How well do first-principles methods describe C8H20AuF6N4P (C2/m)?

Volume: calculated: rVV10 9.118 Å³/atom; HSE06+D3 9.286 Å³/atom; SevenNet-l3i5+D3(BJ) (machine-learned potential) 9.354 Å³/atom; r2SCAN+rVV10 8.92 Å³/atom; r2SCAN+D3(BJ) 9.035 Å³/atom | measured: 9.40 Å³/atom (90 K, diffraction)